Computed values

## PdTa (P4/nmm)
r2SCAN+SOC results
DOS near EF (about ±0.2 eV): 0.520 states/eV per atom
mean magnitude of the group velocity on the Fermi surface: 4.918 10⁵ m/s

## LuYS₃ (Cmcm), (1 1 0) surface, 3.6 Å film
HSE06 results
calculated Eg (direct): 1.855 eV

## MgAl2Se4 (R-3m), sheet, 1 layer
HSE03+SOC results
calculated Eg (direct): 1.972 eV
hole conductivity effective mass (directional harmonic mean): 0.487 m_0

## ilmenite-type CuVO3 (R-3), Ga substituting for Cu, 1 in 8
PBEsol results
substitution energy: -1.29 eV

## BiInSb (P6₃/mmc)
PET-OMat-S (machine-learned potential) results
highest Γ-point phonon frequency of the simulation cell: 93.54 cm-1

## NiRuTi₂Sb₂ (I4̄2d), (1 1 0) surface, 4.2 Å film
PBEsol results
remark: doubtful: the gap is so narrow that the bands may be crossed or inverted
calculated energy gap: 0.09 eV

## InPtTh (P6̄2m), neutral Pt-on-Th antisite defect, 27-atom cell, from the pure elements
PBEsol results
defect formation energy: 2.41 eV

## stannous telluride (SnTe) (Pnma)
rVV10 results
volume: 34.1 Å^3/atom
lab value: SnTe (Fm-3m): volume = 31.11 Å³/atom (diffraction)

## RuZr₄ (I4/m)
HSE06 results
DOS near EF (about ±0.2 eV): 0.874 states/eV per atom

## AuCs₄Br₃ (Cmmm), substitutional Se on the Br site (site 1 of 2), 1 in 12
mBEEF results
net magnetic moment of the simulation cell (spin only): 1.001 μB
max. atomic spin moment ms: 0.523 μB

## ScAuZnIn (F-43m), (110) surface, 11.7 Å film
HSE06 results
remark: doubtful: it includes the strain energy of another functional's geometry
surface energy per unit area: 0.91 J/m^2

## BaAuZn2Si (I4mm), (100) surface, 6.6 Å film
PET-OMat-S (machine-learned potential) results
surface energy per unit area: 0.65 J/m^2

## UIr3 (Pm-3m), (111) surface, 6.9 Å film
r2SCAN results
DOS near EF (about ±0.2 eV): 1.153 states/eV per atom

## IrSr₄O₆ (R3̄c), substitutional P on the O site, 1 in 24
r2SCAN results
cell length a: 9.684 angstrom
c lattice constant: 12.11 angstrom
mean separation between the doped site and its nearest neighbour (NN): 1.706 angstrom
relative change in volume per atom: 2.152 %

## Al₃In₃P₄Sb₂ (P1), neutral P vacancy (site 3 of 4), 48-atom cell
r2SCAN results
average outward breathing displacement of the defect's nearest neighbours: -0.314 angstrom
largest displacement of a host atom: 0.747 angstrom

## H2VSeO5 (P-1), N substituting for O (next to 1 Se and 2 V), 1 in 20
rVV10 results
net magnetic moment of the simulation cell (spin only): 3 μB
max. atomic spin moment ms: 0.713 μB

## AlCuPt₂ (P4/mmm), neutral Al-on-Pt antisite defect, 32-atom cell, from the pure elements
MACE-MPA-0 (machine-learned potential) results
defect formation energy: 0.55 eV

## Ba2HfOS3 (Immm), As substituting for S (next to 1 Hf), 1 in 15
r2SCAN+rVV10 results
remark: doubtful: it includes the strain energy of another functional's geometry
substitution energy: 3.17 eV

## beta-tellurium(VI) oxide, substitutional Sn on the Te site, 1 in 8
SCAN results
remark: doubtful: it includes the strain energy of another functional's geometry
substitution energy: 1.90 eV

## CoCeSb₂ (P4/nmm)
PBEsol+SOC results
magnetic moment per atom: 0.20 Bohr magnetons per atom

## Al2PAs (P3m1), neutral P vacancy (site 2 of 4), 64-atom cell
HSE06 results
remark: doubtful
calculated maximum gap around the Fermi energy: 0.636 eV
net magnetic moment of the simulation cell (spin only): 0.500 μB
max. atomic spin moment ms: 0.040 μB

## Mg3Y2Au2 (Cmmm)
r2SCAN results
ρ: 6.352 g/cm³
mean nearest-neighbour distance: 2.887 angstrom
cell length a: 4.592 angstrom
b: 20.71 angstrom
c lattice constant: 3.545 angstrom
mean separation ⟨d⟩ between gold and its 9 closest neighbors: 2.963 angstrom

## Sr4YSe5 (I4/m), neutral Sr interstitial, 30-atom cell, from the pure elements
SCAN results
remark: doubtful: it includes the strain energy of another functional's geometry
defect formation energy: 4.92 eV

## Pd₂ZrBaSb₂ (P3̄m1), (112̄0) surface, 4.6 Å film
r2SCAN results
mean nearest-neighbour distance: 2.795 angstrom
slab thickness d between the centres of the outermost atoms: 2.753 angstrom
closest atom–atom distance: 2.591 angstrom